DFT results

ordered Mg0.25Zn0.75O (#156), +1% biaxial strain in the (0001) plane, other dimensions held | HSE06@PBE | calculated smallest direct gap 2.829 eV; vs measured: Mg0.25Zn0.75O (alloy, wurtzite, P63mc): band gap = 3.8 eV (film, 300 K, optical absorption)
ordered GaTe0.75Se0.25 (#156), +1% uniaxial strain along [0001] | HSE06@PBE | calculated smallest direct gap 0.970 eV